First-principles data

r2SCAN run on SrHfN2 (P4/nmm) finished: volume = 16.7 Å³ per atom
r2SCAN run on SrCa3O4 (Pm-3m) finished: volume = 14.7 Å³ per atom
r²SCAN+rVV10 run on PdPt3Sn4S4 (P-1) finished: volume = 19.6 Å³ per atom
r2SCAN run on Nd2CuO4-type La2PdO4 finished: volume = 14.9 Å³ per atom [measured: volume = 14.82 Å³/atom (diffraction)]